Calculated properties

cubic BAs in F-43m, cubic, arsenic vacancies, charge state +1, free-carrier scattering neglected, defect concentration 1 × 10²⁰ cm⁻³ by PBEsol (partly with r2SCAN force constants) + T-matrix and Boltzmann transport (remark: the same calculation in r2SCAN missed its lab check on dopants that give free carriers; from a small supercell, whose images affect the defect strongly; a lower structure may have been missed; this charge state may not be the stable one) → lattice thermal conductivity at 200 K 125 W/(m K), lattice thermal conductivity at 400 K 77.3 W/(m K), lattice thermal conductivity at 600 K 61.4 W/(m K)
zinc blende BN, Hf_B defect, charge state +1, free-carrier scattering neglected, defect concentration 1 × 10²⁰ cm⁻³ by HSE06 (partly with r2SCAN force constants) + T-matrix and Boltzmann transport (remark: the same calculation in r2SCAN missed its lab check on dopants that give free carriers; the defect's scattering is probably a little low; from a small supercell, whose images affect the defect strongly) → lattice thermal conductivity at 200 K 271 W/(m K), lattice thermal conductivity at 400 K 268 W/(m K), lattice thermal conductivity at 600 K 247 W/(m K)
zinc blende SiC, Cu_C defect, q = +3, Cu relaxed into a vacancy–Cu_i-like complex, phonon–electron scattering omitted, n_def = 1 × 10^20 cm^-3 by PBEsol (partly with r2SCAN force constants) + T-matrix and Boltzmann transport (remark: the same calculation in r2SCAN missed its lab check on dopants that give free carriers; the defect's scattering is probably a little low; may not be converged in the phonon mesh; from a small supercell, whose images affect the defect strongly) → lattice thermal conductivity at 200 K 217 W/(m K), lattice thermal conductivity at 400 K 128 W/(m K), lattice thermal conductivity at 600 K 93.9 W/(m K)
zinc-blende GaP in F-43m, Ge on Ga's site, charge +1, no free-carrier scattering, 1e20 defects/cm³ by r2SCAN + T-matrix and Boltzmann transport (remark: this method missed its lab check on dopants that give free carriers; the defect's scattering is probably a little low) → lattice thermal conductivity at 200 K 156 W/(m K), lattice thermal conductivity at 400 K 67.8 W/(m K), lattice thermal conductivity at 600 K 41.0 W/(m K)
zinc blende GeSi in F-43m, cubic, assuming an ordered atomic arrangement by PBEsol (partly with r2SCAN force constants) + Boltzmann transport (3- and 4-phonon and isotope scattering) (remark: not checked against measurements; the real, disordered material conducts heat much less well) → lattice thermal conductivity at 200 K 170 W/(m K), lattice thermal conductivity at 300 K 109 W/(m K), lattice thermal conductivity at 400 K 78.5 W/(m K), lattice thermal conductivity at 600 K 48.7 W/(m K)
cubic diamond (C), Nb_C defect, q = +1, Nb relaxed off-site, no electron–phonon scattering, defect density 1e20 cm⁻³ by PBEsol (partly with r2SCAN force constants) + T-matrix and Boltzmann transport (remark: the same calculation in r2SCAN missed its lab check on dopants that give free carriers; from a small supercell, whose images affect the defect strongly) → lattice thermal conductivity at 200 K 701 W/(m K), lattice thermal conductivity at 400 K 381 W/(m K), lattice thermal conductivity at 600 K 339 W/(m K)
α-Ga2O3, In_Ga defect, charge state 0, defect concentration 1×10²⁰ cm⁻³, orientational average by PBEsol (partly with r2SCAN force constants) + T-matrix and Boltzmann transport (remark: the same calculation in r2SCAN missed its lab check) → lattice thermal conductivity at 200 K 24.1 W/(m K), lattice thermal conductivity at 400 K 10.5 W/(m K), lattice thermal conductivity at 600 K 6.90 W/(m K)
wurtzite BeO in P6_3mc, hexagonal, N_O defect, charge state 0, 1 unpaired electron, defect density 1e20 cm⁻³, isotropic average by r2SCAN + T-matrix and Boltzmann transport (remark: this method missed its lab check; leaves out scattering by the defect's spin or reorientation) → lattice thermal conductivity at 200 K 291 W/(m K), lattice thermal conductivity at 400 K 159 W/(m K), lattice thermal conductivity at 600 K 107 W/(m K)
AlN, K_Al defect, charge state -2, free-carrier scattering neglected, defect concentration 1 × 10²⁰ cm⁻³, directionally averaged by HSE06 (partly with r2SCAN force constants) + T-matrix and Boltzmann transport (remark: the same calculation in r2SCAN missed its lab check on dopants that give free carriers; the defect's scattering is probably a little low) → lattice thermal conductivity at 200 K 173 W/(m K), lattice thermal conductivity at 400 K 98.5 W/(m K), lattice thermal conductivity at 600 K 71.9 W/(m K)
GaN, B_Ga defect, charge state 0, defect concentration 1×10²⁰ cm⁻³, orientational average by r2SCAN + T-matrix and Boltzmann transport (remark: this method missed its lab check) → lattice thermal conductivity at 200 K 240 W/(m K), lattice thermal conductivity at 400 K 115 W/(m K), lattice thermal conductivity at 600 K 78.1 W/(m K)
MgO, Au_Mg defect, charge state -1, free-carrier scattering neglected, defect concentration 1 × 10²⁰ cm⁻³ by HSE06 (partly with r2SCAN force constants) + T-matrix and Boltzmann transport (remark: the same calculation in r2SCAN missed its lab check on dopants that give free carriers; the defect's scattering is probably a little low; may not be converged in the phonon mesh) → lattice thermal conductivity at 200 K 50.3 W/(m K), lattice thermal conductivity at 400 K 29.5 W/(m K), lattice thermal conductivity at 600 K 20.0 W/(m K)
GaAs, Sc_Ga defect, neutral, defect concentration 1 × 10²⁰ cm⁻³ by PBEsol (partly with r2SCAN force constants) + T-matrix and Boltzmann transport (remark: the same calculation in r2SCAN missed its lab check; from a small supercell, whose images affect the defect strongly) → lattice thermal conductivity at 200 K 29.0 W/(m K), lattice thermal conductivity at 400 K 16.1 W/(m K), lattice thermal conductivity at 600 K 11.1 W/(m K)
InAs, Zr_In defect, charge state +1, free-carrier scattering neglected, defect concentration 1 × 10²⁰ cm⁻³ by HSE06 (partly with r2SCAN force constants) + T-matrix and Boltzmann transport (remark: the same calculation in r2SCAN missed its lab check on dopants that give free carriers; the defect's scattering is probably a little low) → lattice thermal conductivity at 200 K 23.8 W/(m K), lattice thermal conductivity at 400 K 13.2 W/(m K), lattice thermal conductivity at 600 K 8.93 W/(m K)
diamond-cubic Ge in Fd-3m, Cu on Ge's site, charge -3, no free-carrier scattering, 1e20 defects/cm³ by PBEsol (partly with r2SCAN force constants) + T-matrix and Boltzmann transport (remark: the same calculation in r2SCAN missed its lab check on dopants that give free carriers; from a small supercell, whose images affect the defect strongly; the host's gap nearly or wholly closes in this functional; sensitive to a small gap between the defect's levels) → lattice thermal conductivity at 200 K 44.8 W/(m K), lattice thermal conductivity at 400 K 24.7 W/(m K), lattice thermal conductivity at 600 K 16.9 W/(m K)
α-Al2O3, Mo_Al defect, charge state +3, free-carrier scattering neglected, defect concentration 1 × 10²⁰ cm⁻³, directionally averaged by PBEsol (partly with r2SCAN force constants) + T-matrix and Boltzmann transport (remark: the same calculation in r2SCAN missed its lab check on dopants that give free carriers; the defect's scattering is probably a little low; may not be converged in the phonon mesh) → lattice thermal conductivity at 200 K 38.0 W/(m K), lattice thermal conductivity at 400 K 18.7 W/(m K), lattice thermal conductivity at 600 K 13.1 W/(m K)
beta-Si3N4, As_N defect, neutral off-center As on the N 6h site, 1×10²⁰ defects/cm³, directionally averaged by PBEsol (partly with r2SCAN force constants) + T-matrix and Boltzmann transport (remark: the same calculation in r2SCAN missed its lab check; may not be converged in the phonon mesh; this method makes the pure crystal's conductivity far too high) → lattice thermal conductivity at 200 K 80.3 W/(m K), lattice thermal conductivity at 400 K 49.2 W/(m K), lattice thermal conductivity at 600 K 36.4 W/(m K)
zinc-blende BP in F-43m, interstitial Mg, charge +2, no free-carrier scattering, 1e20 defects/cm³ by HSE06 (partly with r2SCAN force constants) + T-matrix and Boltzmann transport (remark: the same calculation in r2SCAN missed its lab check on dopants that give free carriers; from a small supercell, whose images affect the defect strongly) → lattice thermal conductivity at 200 K 440 W/(m K), lattice thermal conductivity at 400 K 196 W/(m K), lattice thermal conductivity at 600 K 136 W/(m K)
Si, S_Si defect, q = +1, 1 unpaired spin, defect density 1e20 cm⁻³, without phonon-carrier scattering by HSE06 (partly with r2SCAN force constants) + T-matrix and Boltzmann transport (remark: the same calculation in r2SCAN missed its lab check on dopants that give free carriers; leaves out scattering by the defect's spin or reorientation; from a small supercell, whose images affect the defect strongly) → lattice thermal conductivity at 200 K 89.1 W/(m K), lattice thermal conductivity at 400 K 52.6 W/(m K), lattice thermal conductivity at 600 K 38.5 W/(m K)
AlAs, H_As defect, q = +2, H relaxed off-site, no electron–phonon scattering, defect density 1e20 cm⁻³ by r2SCAN + T-matrix and Boltzmann transport (remark: this method missed its lab check on dopants that give free carriers; the defect's scattering is probably a little low) → lattice thermal conductivity at 200 K 34.1 W/(m K), lattice thermal conductivity at 400 K 21.6 W/(m K), lattice thermal conductivity at 600 K 16.5 W/(m K)
ZnInGaO4 in R3m, rhombohedral, In-site vanadium, ordered host, defect charge +2, defect density 1E20/cm³, carrier scattering of phonons omitted, direction-averaged by HSE06 (partly with r2SCAN force constants) + T-matrix and Boltzmann transport (remark: the same calculation in r2SCAN missed its lab check on dopants that give free carriers; the defect's scattering is probably a little low; the change in the bonds probably reaches beyond the atoms calculated; the real, disordered material conducts heat much less well) → lattice thermal conductivity at 200 K 28.5 W/(m K), lattice thermal conductivity at 400 K 13.8 W/(m K), lattice thermal conductivity at 600 K 9.29 W/(m K)
baddeleyite-type HfO2, C_Hf defect, charge state 0, off-center C resembling a vacancy-interstitial pair, defect density 1e20 cm⁻³, directional average by r2SCAN + T-matrix and Boltzmann transport (remark: this method missed its lab check; the host's anharmonic force constants fit less well than usual) → lattice thermal conductivity at 200 K 13.1 W/(m K), lattice thermal conductivity at 400 K 7.48 W/(m K), lattice thermal conductivity at 600 K 5.42 W/(m K)
bixbyite In2O3 in Ia-3, P on O's site, charge +1, P relaxed off the site, no free-carrier scattering, 1e20 defects/cm³ by HSE06 (partly with r2SCAN force constants) + T-matrix and Boltzmann transport (remark: the same calculation in r2SCAN missed its lab check on dopants that give free carriers; the defect's scattering is probably a little low) → lattice thermal conductivity at 200 K 15.5 W/(m K), lattice thermal conductivity at 400 K 7.83 W/(m K), lattice thermal conductivity at 600 K 5.55 W/(m K)
InP, Nb_In defect, charge q = 0, 2S = 2, n_def = 1×10²⁰ cm⁻³ by HSE06 (partly with r2SCAN force constants) + T-matrix and Boltzmann transport (remark: the same calculation in r2SCAN missed its lab check; leaves out scattering by the defect's spin or reorientation; from a small supercell, whose images affect the defect strongly) → lattice thermal conductivity at 200 K 63.9 W/(m K), lattice thermal conductivity at 400 K 33.4 W/(m K), lattice thermal conductivity at 600 K 21.8 W/(m K)
wurtzite ZnO in P63mc, P on O's site, charge -1, no free-carrier scattering, 1e20 defects/cm³, averaged over directions by r2SCAN + T-matrix and Boltzmann transport (remark: this method missed its lab check on dopants that give free carriers; the defect's scattering is probably a little low; the change in the bonds probably reaches beyond the atoms calculated) → lattice thermal conductivity at 200 K 50.7 W/(m K), lattice thermal conductivity at 400 K 25.3 W/(m K), lattice thermal conductivity at 600 K 16.5 W/(m K)
tetragonal rutile SnO2, Sn-site vanadium, charge state +1, free-carrier scattering neglected, defect concentration 1 × 10²⁰ cm⁻³, directionally averaged by r2SCAN + T-matrix and Boltzmann transport (remark: this method missed its lab check on dopants that give free carriers; the defect's scattering is probably a little low; the change in the bonds probably reaches beyond the atoms calculated) → lattice thermal conductivity at 200 K 54.9 W/(m K), lattice thermal conductivity at 400 K 27.3 W/(m K), lattice thermal conductivity at 600 K 18.2 W/(m K)
rutile GeO2 in P4_2/mnm, tetragonal, isotropic average by r2SCAN + Boltzmann transport (3- and 4-phonon and isotope scattering) (remark: not checked against measurements) → lattice thermal conductivity at 200 K 96.0 W/(m K), lattice thermal conductivity at 300 K 53.5 W/(m K), lattice thermal conductivity at 400 K 37.0 W/(m K), lattice thermal conductivity at 600 K 22.9 W/(m K) [observed: GeO2 (P42/mnm): thermal conductivity = 52.9 W/(m K) (film, 1100 nm, along c, 300 K, time-domain thermoreflectance)]